{"compound": "trigonal Ti3MoAl2N2", "space_group": "P3m1", "method": "DFT (LDA)", "theoretical band gap [eV]": 0.00}
{"compound": "chalcopyrite GaAlN2", "method": "HSE06@PBE", "theoretical band gap [eV]": 4.24}
{"compound": "cubic purple plague", "space_group": "Fm-3m", "system": "same cell size and shape as PtAl2", "method": "DFT-PBEsol", "theoretical band gap [eV]": 0.00, "measured": "unstrained AuAl2 (Fm-3m): band gap = 0 eV (a metal, no gap)"}
{"compound": "rutile SnO2", "space_group": "P42/mnm", "method": "DFT-PBEsol", "theoretical band gap [eV]": 0.92, "measured": "band gap = 3.6 eV (n-type)"}
{"compound": "hexagonal TaNbN2", "space_group": "P-6m2", "system": "m/n superlattice, m = 2, n = 2", "method": "DFT-PBEsol", "theoretical band gap [eV]": 0.00}
{"compound": "rhombohedral BeZnS2", "space_group": "R3m", "system": "+1% uniaxial deformation along [0001]", "method": "HSE06@PBE", "theoretical band gap [eV]": 3.86}
{"compound": "trigonal Al3PAs2", "space_group": "P3m1", "method": "HSE03", "theoretical band gap [eV]": 1.88}
{"compound": "cubic InB3N4", "space_group": "P-43m", "method": "PBE+D3(BJ)", "theoretical band gap [eV]": 3.42}
{"compound": "rock-salt niobium monocarbide", "space_group": "Fm-3m", "system": "ε_biax = +2% in the (001) plane", "method": "DFT-PBEsol", "theoretical band gap [eV]": 0.00, "measured": "unstrained NbC (Fm-3m): band gap = 0 eV (a metal, no gap)"}
{"compound": "ilmenite-type lithium niobate", "method": "GW (G0W0@PBE)", "theoretical band gap [eV]": 5.74, "measured": "LiNbO3 (R3c): optical gap = 3.72 eV (single crystal, undoped)"}
{"compound": "tetragonal ScAl2N3", "space_group": "I-4m2", "method": "SCAN", "theoretical band gap [eV]": 2.91}
{"compound": "β-cristobalite silica", "space_group": "I-42d", "method": "DFT-PBEsol", "theoretical band gap [eV]": 5.78, "measured": "SiO2 (phase not stated): band gap = 9.0 eV (indirect)"}
{"compound": "LaAlGe", "space_group": "I41md", "system": "+1.2% biaxial strain in the (001) plane", "method": "DFT-r2SCAN", "theoretical band gap [eV]": 0.00, "measured": "unstrained LaAlGe (I41md): band gap = 0 eV (a metal, no gap)"}
{"compound": "tetragonal AgRh", "space_group": "P4/mmm", "method": "rSCAN", "theoretical band gap [eV]": 0.00}
{"compound": "rock-salt titanium nitride", "space_group": "Fm-3m", "system": "uniaxial [110] strain of -3.6%, laterally clamped", "method": "DFT-PBEsol", "theoretical band gap [eV]": 0.00, "measured": "unstrained TiN (rock-salt (B1), Fm-3m): band gap = 0 eV (a metal, no gap)"}
{"compound": "B1 calcium selenide", "system": "uniaxial [001] strain of +2.25%, laterally clamped", "method": "DFT-HSE06", "theoretical band gap [eV]": 3.07, "measured": "unstrained CaSe (NaCl type, Fm-3m): band gap = 3.85 eV (single crystal, 2 K, indirect, X conduction band to Γ valence band)"}